InAl4N5 (space group No. 82)
functional: HSE06 hybrid DFT
calculated minimum direct band gap: 4.16 eV
calculated band gap in the presence of spin-orbit coupling: 4.15 eV
ρ: 4.33 g/cc
energy relative to competing phases: 59 meV/atom
lab value: Al0.8In0.2N (alloy, P63mc): band gap 4.44 eV (film, in the basal plane, 300 K, spectroscopic ellipsometry)

CaGeO3 perovskite (space group Pnma)
functional: HSE06 hybrid DFT
calculated minimum direct band gap: 3.98 eV
ρ: 5.17 g/cc
energy relative to competing phases: 95 meV/atom
lab value: density 5.17 g/cm³ (perovskite)

Ca4GeI4 (space group No. 12)
functional: HSE06 hybrid DFT
calculated minimum direct band gap: 1.20 eV

AgMgGaTe3 (space group No. 8)
functional: HSE06 hybrid DFT
calculated minimum direct band gap: 1.09 eV
calculated band gap in the presence of spin-orbit coupling: 0.97 eV

Li3LaAs2 (space group P-3m1)
functional: r2SCANh
calculated minimum direct band gap: 1.61 eV
calculated band gap in the presence of spin-orbit coupling: 1.08 eV
ρ: 4.45 g/cc
energy relative to competing phases: -19 meV/atom

NaBaZrSbO6 (space group No. 129)
functional: HSEsol
calculated minimum direct band gap: 5.55 eV
ρ: 5.93 g/cc
energy relative to competing phases: 0 meV/atom

scheelite-type CaZnF4
functional: HSE06 hybrid DFT
calculated minimum direct band gap: 7.84 eV

Ca3Ga2Sn3O12 (space group No. 122)
functional: r2SCAN meta-GGA
calculated minimum direct band gap: 2.99 eV

CsBeSbSiTe2 (space group No. 17)
functional: HSE06+D3
calculated minimum direct band gap: 1.13 eV
ρ: 5.25 g/cc

YTe2 (space group No. 12)
functional: HSE06 hybrid DFT
calculated minimum direct band gap: 1.55 eV
calculated band gap in the presence of spin-orbit coupling: 0.71 eV

BeAs2O6 (space group No. 136)
functional: HSE06 hybrid DFT
calculated minimum direct band gap: 3.52 eV
calculated band gap in the presence of spin-orbit coupling: 3.52 eV

AgBiOS (space group No. 129)
functional: HSE06 hybrid DFT
calculated minimum direct band gap: 1.70 eV